HSE06 run on ordered PbS0.5Se0.25Te0.25 (P4mm, tetragonal) finished: calculated smallest direct gap = 0.924 eV, hole mass (harmonic mean over directions) = 0.313 m_e
mBJ run on c-Zr3N4 (I-43d, cubic) finished: calculated smallest direct gap = 1.203 eV; vs measured: band gap = 1.6 eV (cubic (c-Zr3N4))
HISS+SOC run on Zn4S3Te (R3m) finished: calculated smallest direct gap = 1.234 eV
HSE06 run on orthorhombic tridymite (SiO2) (C2221, orthorhombic), +1.6% axial strain along [100] at fixed cross-section finished: calculated smallest direct gap = 7.369 eV, energy relative to the unstrained cell = 0.911 meV/atom, uniaxial stress, positive in tension = 1.175 GPa; vs measured: unstrained SiO2 (P42/mnm): optical gap = 8.75 eV (single crystal, 290 K, optical absorption threshold)
HSE06 run on ordered Rb0.5Na0.5ZnAs (P-3m1, trigonal) finished: calculated smallest direct gap = 1.081 eV
LAK run on MgYNS (P4/mmm) finished: calculated smallest direct gap = 1.585 eV
HSE06 run on ordered AlP0.5Sb0.5 (R3m, rhombohedral), 2 GPa finished: calculated smallest direct gap = 1.153 eV
HSE06 run on In3AsS3 (Cm), +4.5% uniaxial strain along [001] finished: calculated smallest direct gap = 0.981 eV, energy relative to the unstrained cell = 8.686 meV/atom, uniaxial stress, positive in tension = 2.187 GPa
HSE06 run on NaAgPtF6 (P312, trigonal) finished: calculated smallest direct gap = 3.728 eV
EV93 run on ordered MoS1.25Se0.75 (P3m1, trigonal) finished: calculated smallest direct gap = 0.295 eV
HSE06 run on CuBiHfS4 (Imma) finished: calculated smallest direct gap = 1.414 eV, hole mass (harmonic mean over directions) = 0.414 m_e
r2SCAN run on tetragonal SrC2, -1.2% isotropic strain within the (110) plane finished: calculated smallest direct gap = 2.741 eV